hexagonal iron monotelluride (10-10) surface (P6_3/mmc, No. 194), 14.3 Å slab / PBE / magnetic moment: 1.02 μB/atom
YBiSSe2 (R3m), sheet, 3 layers / optB86b-vdW (remark: doubtful: the smearing may have much effect on the result) / ionization potential: 4.37 eV
HfZrPtS6, two-dimensional (2D) nanosheet / PBE / highest zone-centre vibration of the computed cell: 322.6 cm⁻¹
ordered Hf0.5Ti0.5Ge0.5Si1.5 (100) surface (C2, No. 5), 8.6 Å slab / PBE / density of states within about 0.2 eV of the Fermi level: 0.459 states/eV per atom
SiGe5 (I-4m2), neutral Si vacancy, 30-atom cell, Ge-rich / PBE (remark: doubtful: it includes the strain energy of another functional's geometry) / formation energy: 2.10 eV
Al3NPAs (11-20) surface (P3m1, No. 156), 3.7 Å slab / PET-OMat-S (machine-learned potential) / surface energy: 0.25 J/m2
ordered In0.5Al0.5N (11-20) surface (P3m1, No. 156), 5.0 Å slab / PBE+D4 / ionization potential: 5.13 eV
YScV2Si4S4 (I4mm, No. 107) / SevenNet-0 (machine-learned potential) / volume: 16.7 Å³/atom
Ga6PN5 (P31m, No. 157) / HSE06@PBE / calculated band gap: 2.22 eV
ordered Si0.875Ge0.125 (R3, No. 146) / PBE / volume: 18.7 Å³/atom
rubidium arsenide (P6_3/mmc, No. 194), substitutional germanium impurity at the arsenic site (GeAs), on 1 of 6 sublattice sites / SCAN (remark: doubtful) / density of states within about 0.4 eV of the Fermi level: 0.290 states/eV per atom
potassium cadmium trichloride (Pnma, No. 62) / PET-OMAD-S (machine-learned potential) / formation energy: -1.50 eV/atom [measured: formation enthalpy = -844.7 kJ/mol, or -1.751 eV/atom (298 K, quoted from Glushko's handbook)]
In5GaSe6 (Cm, No. 8) / LDA / calculated band gap: 0.24 eV
ordered Hf0.5Ti0.5Br3Cl (P2, No. 3) / PBE+D3(BJ) / mean distance from Cl to its nearest neighbour: 2.399 Å / mean distance from Br to its nearest neighbour: 2.482 Å
ordered LiGa0.5Al0.5O2 (C2/m, No. 12), neutral aluminum vacancy (VAl), 32-atom cell, μi = μi(pure element) / PET-OMat-S (machine-learned potential) / formation energy: 11.25 eV
ZrPtSi2 (Pmn2_1, No. 31), neutral platinum-on-zirconium antisite defect (PtZr), 32-atom simulation cell / PBEsol / mean outward shift of the defect site's first shell of neighbours: -0.015 Å / largest shift of a host atom: 0.206 Å
orthorhombic-I HfO2 (Pbca), (001) surface, 5.0 Å film / PBEsol / electron affinity: 4.11 eV [measured: HfO2 (phase not stated): electron affinity = 2.5 eV]
MoSi2-type Au2Al (I4/mmm), (001) surface, 17.4 Å film / PET-OMAD-S (machine-learned potential) / surface energy: 1.44 J/m2
Li2MnN2 (P-3m1, No. 164), neutral nitrogen vacancy (VN), 45-atom simulation cell / r2SCAN / net spin moment of the cell: 28 μB / largest spin moment on one atom: 2.941 μB
TiS, (10-10) film, about 8 Å thick, with Se for the outermost S / PBE / magnetic moment: 0.27 μB/atom
In3GaP2As2 (Amm2), neutral As vacancy (next to 4 In), 32-atom cell, from the pure elements / PBE (remark: doubtful: it includes the strain energy of another functional's geometry) / formation energy: 1.42 eV
magnesium metagermanate ilmenite (0001) surface, 18.3 Å slab / PBE+rVV10L (remark: doubtful: it includes the strain energy of another functional's geometry) / surface energy: 1.19 J/m2
ScInN2 (P2/m) / PBEsol / bulk modulus: 195 GPa
ordered Hf0.5Zr0.5SiO4 (I-4m2, No. 119), substitutional boron impurity at the silicon site (BSi) (site 2 of 2), on 1 of 8 sublattice sites / LDA (remark: doubtful: it includes the strain energy of another functional's geometry) / substitution energy: 3.52 eV
Na3BSe2S (Cc, No. 9) / PET-OMat-S (machine-learned potential) / transverse speed of sound in a polycrystal: 1.872 km/s / elastic Debye temperature: 215.2 K
IrSi2, thin film exposing the (111) face, ca. 10 Å thick / PBEsol / lattice constant a: 4.012 Å / mean distance to the nearest neighbour: 2.430 Å / height between the outermost atoms: 8.049 Å
BiSbTe3 (R3m, No. 160), two-dimensional (2D) nanosheet, 2 ML / optB86b-vdW (remark: doubtful) / electron affinity: 4.49 eV
YbMg2Sb2 (0001) surface (P-3m1, No. 164), 22.2 Å slab / HSE03 (remark: 4f levels left out) / electron affinity: 2.66 eV
PdNi4 (R-3m) / MACE-MPA-0 (machine-learned potential) / shear modulus (Hill average): 87.62 GPa / Young's modulus (Hill average): 229.8 GPa / elastic constant C11: 342.4 GPa / elastic constant C12: 150.8 GPa / elastic constant C13: 121.5 GPa / elastic constant C33: 354.8 GPa
Ga2AlAs2Sb (P3m1, No. 156), neutral aluminum self-interstitial (Al_i), 24-atom simulation cell / PBE / calculated gap between filled and empty levels: 0.000 eV
CaMg3 (Fm-3m), Zn substituting for Mg (next to 8 Mg), 1 in 24 / PET-OMAD-S (machine-learned potential) / substitution energy: 0.25 eV
TiSiC2 (P6_3mc, No. 186), neutral silicon-on-carbon antisite defect (SiC) (next to 3 Si and 1 Ti), 32-atom cell, μi = μi(pure element) / PBE (remark: doubtful: it includes the strain energy of another functional's geometry) / formation energy: 2.97 eV